Computed values

1. hexagonal Mo2MnN3 (P63/mcm, No. 193): DFT (r2SCAN) average volume per atom 10.1 A^3/atom
2. hexagonal Mn6SmGe6 (P6/mmm, No. 191): DFT (r2SCAN) average volume per atom 14.8 A^3/atom
3. cubic Be3Co4B (Im-3m, No. 229): DFT-PBE average volume per atom 8.3 A^3/atom
4. tetragonal LuLiO2 (I41/amd, No. 141): HSEsol average volume per atom 11.7 A^3/atom
5. corundum-type Ta2Mg4O9: hybrid DFT (HSE06) average volume per atom 10.8 A^3/atom; vs experiment: volume 10.82 Å³/atom (diffraction)
6. cubic VTi3C3N (Pm-3m, No. 221): DFT (r2SCAN) average volume per atom 9.6 A^3/atom
7. ScAlSi (Pnma): DFT (r2SCAN) average volume per atom 17.0 A^3/atom
8. trigonal BePd3Zr3Sb2 (P3m1, No. 156): DFT (r2SCAN) average volume per atom 20.4 A^3/atom